Computed values

Cu6ZnSi [Fm-3m, cubic] was studied in DFT-r2SCAN, where its incompressibility equals 159 GPa.

Ca2AuSi2 [C2/m, monoclinic] was studied in DFT-r2SCAN, where its incompressibility equals 45 GPa.

Within r²SCAN+U, Cs2KMnF6 [I4/mmm] is found to have an incompressibility of 39 GPa.

ZrTa2C3 [Immm, orthorhombic] was studied in DFT-r2SCAN, where its incompressibility equals 302 GPa.

Rb2In2As2O [C2/m, monoclinic] was studied in r²SCAN+rVV10, where its incompressibility equals 32 GPa.

Within DFT-r2SCAN, Fe3Ni [P4/mmm, tetragonal] is found to have an incompressibility of 186 GPa.

Within DFT-r2SCAN, PbAl2Sb2O7 [R32, rhombohedral] is found to have an incompressibility of 67 GPa.

Co2Ga3 [P-3m1, trigonal] was studied in DFT-r2SCAN, where its incompressibility equals 141 GPa.

K2Cu2Te5 [Cmcm, orthorhombic] was studied in DFT-r2SCAN, where its incompressibility equals 25 GPa.

Within r²SCAN+U, MnAl2O4 spinel [Fd-3m, cubic] is found to have an incompressibility of 199 GPa. As measured, MnAl2O4 (Fd-3m) has a bulk modulus of 200 GPa (single crystal, Brillouin scattering).

CsLiCdTe2 [I-4m2] was studied in r²SCAN+rVV10, where its incompressibility equals 22 GPa.

Within DFT-r2SCAN, MnFe2Co [Fm-3m] is found to have an incompressibility of 147 GPa.

Within DFT-r2SCAN, Sr2ZrTiO6 [Fm-3m, cubic] is found to have an incompressibility of 178 GPa.

Within r²SCAN+rVV10, Rb2KAlO3 [C2/m, monoclinic] is found to have an incompressibility of 47 GPa.

Within r²SCAN+U, Sr6Co3RuO12 [R32, rhombohedral] is found to have an incompressibility of 131 GPa.

Within DFT-r2SCAN, Gd2CoSn4 [Amm2, orthorhombic] is found to have an incompressibility of 69 GPa.